We ran LDA+U on TiVO4 (Cmmm) and found that its maximum local spin moment is 1.016 Bohr magnetons. We ran PBE on KNaTa2O6 (P4/mmm) and found that its cell parameter a is 4.005 Å, its cell parameter along the c axis is 8.006 Å, its density is 6.725 g/cc and its avg. NN distance r_NN is 2.161 Å. We ran PBE on VW3Ge4Si4 (Imm2) and found that its electronic density of states near the Fermi level (within about 0.4 eV) is 0.288 states/eV per atom. When WTiO4 (Cmmm) (+2% biaxial strain in the (010) plane) is calculated with PBE, the cell parameter a is 6.818 Å, the unit-cell parameter b is 6.865 Å, the cell parameter along the c axis is 2.933 Å, the density is 7.154 g/cc, the avg. NN distance r_NN is 2.013 Å and the smallest first-neighbour distance of tungsten is 2.007 Å. We ran PBEsol on TiOs (Pm-3m) (using the HfOs cell parameters) and found that its electronic density of states near the Fermi level (within about 0.2 eV) is 0.224 states/eV per atom. We ran LDA on CdC6 (P6/mmm) (at 6 GPa) and found that its calculated E_gap is 0.00 eV. We ran PET-OMat-S+D3(BJ) (machine-learned potential) on SnF4 (I4/mmm) and found that its V/N is 13.9 Å³ per atom. Experiment gives SnF4 (I4/mmm) a volume of 13.01 Å³/atom (diffraction). We ran LDA on TiTaSi2 (Immm) ((010) in-plane biaxial strain of +1%) and found that its electronic density of states near the Fermi level (within about 0.2 eV) is 0.515 states/eV per atom and its Fermi-surface average of v_F is 5.312 10⁵ m/s.